When Nb₂MoPt (#225) is calculated with PET-OMAD-S (machine-learned potential), the atomic volume is 16 Å3/atom.
We ran DFT-r2SCAN on Ba₂MgO₂I₂ (#139) and found that its atomic volume is 27 Å3/atom.
When PtAg₃ (#221) is calculated with SG4, the atomic volume is 16 Å3/atom.
We ran DFT-PBEsol on Fe2Co3Pd (P4mm) and found that its atomic volume is 12 Å3/atom.
We ran PET-OMAD-S (machine-learned potential) on Zr₂AuB₂ (#65) and found that its atomic volume is 14 Å3/atom.
When β-ZrSi (+2% (010) biaxial strain) is calculated with HISS, the atomic volume is 18 Å3/atom. Experiment gives unstrained ZrSi (Cmcm) a volume of 17.49 Å³/atom (diffraction).
We ran DFT-HSE06 on Rb2NaMgF6 (Fm-3m) and found that its atomic volume is 16 Å3/atom.
When Cd₄Zn₂SeS₃Te₂ (#5) is calculated with DFT-r2SCAN, the atomic volume is 27 Å3/atom.